Calculated properties

crystal; symmetry; system; theory; result; experimental value
PbSnGe2; P-4m2; -; PET-OMat-S (machine-learned potential); lowest zone-centre optic mode frequency (negative when imaginary) 35.29 cm⁻¹; -
In3Al3P5As; Pmm2; -; MACE-MPA-0 (machine-learned potential); lowest zone-centre optic mode frequency (negative when imaginary) 53.84 cm⁻¹; -
rock-salt LiBr; Fm-3m; +1.8% shear strain between [001] and [110]; DFT-PBE; "lowest zone-centre optic mode frequency (negative when imaginary) 139.9 cm⁻¹; average high-frequency dielectric constant 3.414; polarization-averaged long-wavelength refractive index 1.848"; unstrained LiBr (Fm-3m): electronic permittivity 3.2 (square of refractive index), refractive index 1.784 (at 589.3 nm)
ZrS2; -; 2D form; DFT-PBEsol; lowest zone-centre optic mode frequency (negative when imaginary) 158.6 cm⁻¹; -
PbSi3; P3m1; -; vdW-DF-C09; lowest zone-centre optic mode frequency (negative when imaginary) 45.49 cm⁻¹; -
Ca3CSe; Pm-3m; on the lattice of Ca3CTe; PET-OMat-S (machine-learned potential); lowest zone-centre optic mode frequency (negative when imaginary) -56.41 cm⁻¹; -
In3PAs2; Imm2; -; DFT-r2SCAN; lowest zone-centre optic mode frequency (negative when imaginary) 55.85 cm⁻¹; -
ordered PtCd0.5Zn0.5; P4/mmm; -; DFT-PBE; lowest zone-centre optic mode frequency (negative when imaginary) 69.59 cm⁻¹; -
Hg3S2Se; R3; -; Stillinger-Weber (force field); lowest zone-centre optic mode frequency (negative when imaginary) 51.32 cm⁻¹; -
ordered PbZr0.5Hf0.5O3; P4/mmm; -; MACE-MPA-0 (machine-learned potential); lowest zone-centre optic mode frequency (negative when imaginary) -149.0 cm⁻¹; -
Sr2TiNbO6; Fm-3m; -; MACE-MPA-0 (machine-learned potential); lowest zone-centre optic mode frequency (negative when imaginary) -94.25 cm⁻¹; -
L10 NiCu; -; -; EAM (force field); lowest zone-centre optic mode frequency (negative when imaginary) 184.3 cm⁻¹; -
GeZr2O6; P-3m1; -; MACE-MPA-0 (machine-learned potential); lowest zone-centre optic mode frequency (negative when imaginary) -128.2 cm⁻¹; -
W3CoSi8; Immm; -; PET-OMat-S (machine-learned potential); lowest zone-centre optic mode frequency (negative when imaginary) -57.60 cm⁻¹; -
Ba2PbNb3O9; P4/mmm; -; SevenNet-0 (machine-learned potential); lowest zone-centre optic mode frequency (negative when imaginary) -30.31 cm⁻¹; -
ZrPtSi2; Pmn2_1; -; PET-OMat-S (machine-learned potential); lowest zone-centre optic mode frequency (negative when imaginary) 83.84 cm⁻¹; -
MoSTe; R3m; (0001) in-plane biaxial strain of +3%; DFT (LDA); lowest zone-centre optic mode frequency (negative when imaginary) 162.9 cm⁻¹; -
Be2TiGeO6; R3; -; MACE-MPA-0 (machine-learned potential); lowest zone-centre optic mode frequency (negative when imaginary) 116.4 cm⁻¹; -
lonsdaleite Ge; -; (0001) in-plane biaxial strain of -1%; GFN1-xTB (tight binding); lowest zone-centre optic mode frequency (negative when imaginary) 47.68 cm⁻¹; -
VNbCO; R3m; -; PET-OMAD-S (machine-learned potential); lowest zone-centre optic mode frequency (negative when imaginary) 211.9 cm⁻¹; -
NiZnSn2; P-3m1; at 5 GPa; DFT (LDA); lowest zone-centre optic mode frequency (negative when imaginary) 136.5 cm⁻¹; -
RbCdSb; P4/nmm; (001) in-plane biaxial strain of +1.2%; DFT (LDA); lowest zone-centre optic mode frequency (negative when imaginary) 33.73 cm⁻¹; -
Hf3NiSi4; Pm; -; MACE-MPA-0 (machine-learned potential); lowest zone-centre optic mode frequency (negative when imaginary) 86.06 cm⁻¹; -
SnSi2Ge3; Imm2; -2% uniaxial strain along [010]; DFT (LDA); lowest zone-centre optic mode frequency (negative when imaginary) 60.81 cm⁻¹; -